Computed values

With hybrid DFT (HSE06), we obtain for Se2Te4Ti3 (#187) (remark: doubtful) a computed E_g of 0.23 eV. With hybrid DFT (HSE06), we obtain for GaH5K2 (#123) a computed E_g of 2.06 eV. With DFT (PBEsol), we obtain for AlFe3Pt12 (#123) (+0.75% biaxial strain in the (001) plane) a computed E_g of 0.00 eV. Calculations on TaO2 (tantalum(IV) oxide) (#14) with hybrid DFT (HSE06) yield a computed E_g of 0.92 eV. Experimentally, TaO2 (P42/mnm) has a band gap of 0.3 eV (film, spectroscopic ellipsometry). With DFT (PBEsol), we obtain for Co2GaIr2Ti2Zn (#115) a computed E_g of 0.00 eV. Calculations on NaTe (#194) (at 0.5 GPa) with DFT (PBEsol) yield a computed E_g of 0.00 eV. With hybrid DFT (HSE06), we obtain for Nb2TaVGe2 (Immm) (on the lattice of Hf2TaVGe2) a computed E_g of 0.00 eV. Calculations on Cd6Mg2S7Se (#156) with DFT-LDA yield a computed E_g of 0.78 eV.